DFT results

- HgMg3Se2Te2 (space group R3m): LDA computed minimum direct band gap 0.581 eV
- Cd₅SnS₅Se (space group Cm), same cell size and shape as Cd₅ZnS₅Se: r²SCAN computed minimum direct band gap 1.975 eV
- Cs₂AuH₅ (space group I4mm): HSE03 computed minimum direct band gap 2.135 eV, hole eff. mass (directional harmonic avg.) 1.475 mₑ
- In₂SnS₅ (space group P1): HSE06 computed minimum direct band gap 2.553 eV, hole eff. mass (directional harmonic avg.) 0.907 mₑ
- PtBr₂I₂ (space group Cmmm): TASK computed minimum direct band gap 0.874 eV
- AlSiTe3 (space group C2/m), on the lattice of InSiTe3: HSE06+D3(BJ) computed minimum direct band gap 1.817 eV
- BaCu₂O₂ (space group I4₁/amd): B3PW91 computed minimum direct band gap 3.050 eV
- α-tin selenide (space group Pnma), sheared by +6.75% between the [100] and [001] axes: LDA computed minimum direct band gap 0.824 eV [experiment: unstrained SnSe (orthorhombic layered Pmcn, Pnma): smallest direct gap 1.05 eV (300 K, polarised white-light reflection/transmission)]
- CS₂ (carbon disulfide) (space group P4₂/mnm), 0.5 GPa: r2SCANh computed minimum direct band gap 3.637 eV
- C₈H₂₆Al₂N₄ (space group P1̄), 4.5 GPa: evGW@r2SCAN computed minimum direct band gap 6.884 eV
- ordered Cd₀.₈₇₅Hg₀.₁₂₅S₀.₇₅Se₀.₂₅ (space group P3m1): HSEsol computed minimum direct band gap 1.053 eV
- C4H4TlI3N2 (space group P-1): HSE06+D3(BJ) computed minimum direct band gap 2.878 eV, hole eff. mass (directional harmonic avg.) 2.614 mₑ